First-principles data

[r2SCAN+D3(BJ)] MnC2O6 [P2_1/c, monoclinic]: total magnetic moment per atom = 0.33 μB per atom
[PBE] NiAs-type CrSb [P63/mmc], +2% uniaxial strain along [11-20], other dimensions held: total magnetic moment per atom = 1.44 μB per atom
[rev-vdW-DF2] MoReTe4 [P-6m2, hexagonal]: total magnetic moment per atom = 0.06 μB per atom
[PBEsol] PtNiCu3 [R3m], +2% biaxial strain in the (0001) plane: total magnetic moment per atom = 0.08 μB per atom
[PBE] NiVAsO6 [Cc, monoclinic]: total magnetic moment per atom = 0.22 μB per atom
[LDA] Mn2Co4GaSi [R-3m, rhombohedral]: total magnetic moment per atom = 1.13 μB per atom
[revPBE] CdTiH3F3 [Pmmm], +2.4% uniaxial strain along [010]: total magnetic moment per atom = 0.05 μB per atom
[WC] Cr3MnS4 [P2/m] (remark: not the ground state): total magnetic moment per atom = 1.25 μB per atom
[PBE] Ca6Au14NiGe7 [Pm]: total magnetic moment per atom = 0.00 μB per atom
[r²SCAN] MnO2 [P4_2nm, tetragonal], under 4 GPa: total magnetic moment per atom = 0.00 μB per atom
[PBE+U] CaAgVO4 [Cmcm, orthorhombic]: total magnetic moment per atom = 0.00 μB per atom
[LAK] LiFePO4 [Pnma, orthorhombic], (001) plane strained biaxially by +1%: total magnetic moment per atom = 0.57 μB per atom [lab value: unstrained LiFePO4 (orthorhombic olivine, Pnma): saturation moment per atom 0.6286 μB (single crystal, in a saturating field, 5 K, pulsed-field magnetization)]
[LDA (VWN)] face-centered cubic Ni: total magnetic moment per atom = 0.63 μB per atom [lab value: saturation moment per atom 0.62 μB (0 K)]
[MS2] V2NbMoO8 [Cmmm, orthorhombic]: total magnetic moment per atom = 0.38 μB per atom
[r²SCAN] MnHgS2 [P3m1, trigonal] (remark: not the ground state): total magnetic moment per atom = 1.25 μB per atom
[PBE] Cr3Te [Fm-3m] (remark: doubtful): total magnetic moment per atom = 0.00 μB per atom
[PBE] WMoCo6 [P-6m2], +1% uniaxial strain along [11-20]: total magnetic moment per atom = 0.23 μB per atom
[PBEsol] Co3Cu4 [R-3m, rhombohedral], (0001) plane strained biaxially by +3%: total magnetic moment per atom = 0.67 μB per atom
[PBE+U] NaNiVF6 [P4_2nm, tetragonal]: total magnetic moment per atom = 0.00 μB per atom
[optB88-vdW] FeCo4Ni [P3m1], -0.5% biaxial strain in the (0001) plane: total magnetic moment per atom = 1.56 μB per atom
[WC] ReFeCoNi [Pmmm, orthorhombic] (remark: not the ground state): total magnetic moment per atom = 0.30 μB per atom
[PBEsol] FeCo9 [P-6m2], +4.5% uniaxial strain along [1-100]: total magnetic moment per atom = 1.71 μB per atom
[r²SCAN] Sr3CoVO7 [Aea2]: total magnetic moment per atom = 0.00 μB per atom
[PBE] MnFeNi6 [P4/mmm, tetragonal]: total magnetic moment per atom = 1.25 μB per atom
[MS2] NbCr4C5 [R-3m]: total magnetic moment per atom = 0.69 μB per atom
[PBE] LiVF4 [I4_1md, tetragonal], (100) plane strained biaxially by +3.6%: total magnetic moment per atom = 0.33 μB per atom
[PBEsol+U] YTiO3 [R-3c, rhombohedral]: total magnetic moment per atom = 0.20 μB per atom [lab value: YTiO3 (Pnma): saturation moment per atom 0.166 μB (single crystal)]
[r²SCAN] Cd3CoC4O12 [R-3]: total magnetic moment per atom = 0.15 μB per atom
[PBE+U] Fe3Ag2TeO8 [P-1]: total magnetic moment per atom = 0.29 μB per atom
[PW91] CrMoN2 [P-3m1], on the lattice of NbMoN2: total magnetic moment per atom = 0.33 μB per atom
[PBE+D3(BJ)] VPtSe4 [P2/m, monoclinic]: total magnetic moment per atom = 0.20 μB per atom
[r2SCAN+rVV10] HfVO4 [Cmmm], -0.8% uniaxial strain along [100]: total magnetic moment per atom = 0.17 μB per atom